According to DFT-PBEsol, AgBa2Fe2N3 (Cc) has a volume of 16.8 Å³ per atom.
At the HISS level, Sb$_2$InSn (P4/mmm) shows a volume of 28.0 Å³ per atom.
At the PET-OMat-S (machine-learned potential) level, CrFe$_5$Al$_2$ (I4/mmm) (+2.4% uniaxial strain along [001]) shows a volume of 11.5 Å³ per atom.
According to PET-OMat-S (machine-learned potential), AgNCO (R3m) has a volume of 16.0 Å³ per atom.
According to SevenNet-l3i5 (machine-learned potential), FePtPdCo (I-4m2) has a volume of 13.8 Å³ per atom.
At the MACE-MPA-0 (machine-learned potential) level, BaTi$_2$AlO$_6$ (Cm) (+1% uniaxial strain along [001]) shows a volume of 11.4 Å³ per atom.
At the DFT-PBEsol level, CrCo$_2$Ge (P4/mmm) shows a volume of 11.5 Å³ per atom.
According to DFT-PBEsol, MnNiV$_2$O$_7$ (C2) (remark: not the ground state) has a volume of 11.7 Å³ per atom.
According to TPSS, Tl3AsSe3 (R3m) (+0.75% uniaxial strain along [1-100]) has a volume of 29.6 Å³ per atom. As measured, unstrained Tl3AsSe3 (R3m) has a volume of 28.50 Å³/atom (diffraction).
According to DFT-PBEsol, RbCl$_2$ (I4/mmm) (+3% biaxial strain in the (110) plane) has a volume of 36.2 Å³ per atom.
According to MACE-MPA-0 (machine-learned potential), orthorhombic cadmium diphosphide (at 1 GPa) has a volume of 23.3 Å³ per atom. As measured, CdP2 (Pna21) at ambient pressure has a volume of 23.07 Å³/atom (diffraction).
According to DFT-PBEsol, HfPbSi$_2$O$_8$ (P3) has a volume of 21.1 Å³ per atom.
At the DFT-PBEsol level, Cr2MoVN4 (P-6m2) (-2.25% biaxial strain in the (0001) plane) shows a volume of 8.2 Å³ per atom.
According to PET-OMat-S (machine-learned potential), Mn5Fe (Cm) (-0.8% biaxial strain in the (100) plane) has a volume of 10.5 Å³ per atom.
At the MACE-MPA-0 (machine-learned potential) level, BiRuF$_6$ (R-3) shows a volume of 16.7 Å³ per atom.
According to CHGNet 0.3.0 (machine-learned potential), Mn$_5$B$_2$ (C2/c) has a volume of 9.3 Å³ per atom.